Simulation summary

| Crystal | Space group | System | observed | Method | Remark | Result |
|---|---|---|---|---|---|---|
| scandium(III) sulfide | C2/m, #12 | uniaxial [010] strain of +1% | Sc2S3 (Fddd): optical gap = 2.53 eV (at an unstated temperature, by diffuse reflectance, on a powder) | PBE0 | - | calculated bandgap energy 2.65 eV |
| Heusler Co2FeSi | - | - | - | LAK | doubtful | DOS near EF (about ±0.2 eV) 0.143 states/eV per atom; spin polarization near EF 99.59 % |